Task: estimate the r2SCAN+rVV10 result for Cs3GeSe3 (space group C2/m).
Answer: mean atomic volume 38 A^3/atom
When Cs3GeSe3 (C2/c) is measured, the volume is 37.58 Å³/atom (293 K, diffraction).

Q: What does r²SCAN give for Ni₃Ge₂ (space group #166)?
A: The N_3d(E_F) of Ni in states/(eV·Ni atom) is 0.71, the N_4s(E_F) of Ge in states/(eV·Ge atom) is 0.047 and the N_4p(E_F) of Ge in states/(eV·Ge atom) is 0.35.

Q: What does r²SCAN give for Cr₂As₃ (space group #12)?
A: The N_3d(E_F) of Cr in states/(eV·Cr atom) is 0.25, the N_4s(E_F) of As in states/(eV·As atom) is 0.011 and the N_4p(E_F) of As in states/(eV·As atom) is 0.19.

Q: What does r²SCAN give for YNbB₃ (space group #11)?
A: The interband part of Im ε(ω) at a photon energy of 0.5 eV is 37, the interband part of Im ε(ω) at a photon energy of 0.75 eV is 34, the interband part of Im ε(ω) at a photon energy of 1 eV is 31, the interband part of Im ε(ω) at a photon energy of 1.25 eV is 26, the interband part of Im ε(ω) at a photon energy of 1.5 eV is 24 and the interband part of Im ε(ω) at a photon energy of 2 eV is 20.

Task: estimate the r²SCAN result for La₄In₃Si (space group #25).
Answer: shortest In–Si distance 2.80 angstrom, distance between nearest indium atoms 2.90 angstrom, shortest La–Si distance 3.27 angstrom and shortest La–In distance 3.33 angstrom

Task: estimate the r²SCAN result for Mg₂Ag₃Zn₄ (space group #12).
Answer: density of states at the Fermi energy 0.26 per eV per atom

Task: estimate the r²SCAN result for Heusler Pd₂HfSn (space group #225).
Answer: shortest Pd–Hf distance 2.84 angstrom and shortest Pd–Sn distance 2.84 angstrom

Q: What does r2SCAN+U give for RbCr(CO₃)₂ (space group #148)?
A: The width of the fully spin-polarized energy window below the VBM is 0.49 eV and the E_CBM(opposite spin) − E_CBM is 0.71 eV.

Q: What does HSE06 give for C₁₂H₈CuIN₄ (space group #2)?
A: The calculated minimum vertical gap between the valence and conduction bands is 2.39 eV, the calculated band gap with SOC is 2.29 eV and the calculated min. direct gap (incl. SOC) is 2.34 eV.

Q: What does r²SCAN give for LaZrGa₃ (space group #63)?
A: The Drude plasma energy ħΩ_p is 2.83 eV, the root mean square (RMS) electron velocity on the Fermi surface is 3.83 ×10⁵ m/s, the ρλ is 24.3 ×10⁻¹⁶ Ω m², the lowest Drude plasma frequency is 1.48 eV, the ω_p,max is 3.82 eV and the resistivity × MFP along the best axis is 13.3 ×10⁻¹⁶ Ω m².

Task: estimate the r²SCAN result for NbPt5Zn4 (space group P4/mmm).
Answer: volume-normalised absorption cross-section of a small spherical particle in water over 400–700 nm 18 μm²/μm³ and volume-normalised absorption cross-section of a small spherical particle in water over 700–1350 nm 4.2 μm²/μm³

Q: What does r2SCAN+U+rVV10 give for Cs₂CuMnI₆ (space group #139)?
A: The mean Bader atomic volume of cesium is 39.1 Å³, the mean Bader atomic volume of copper is 14.0 Å³, the mean Bader atomic volume of manganese is 13.6 Å³ and the mean Bader atomic volume of iodine is 45.2 Å³.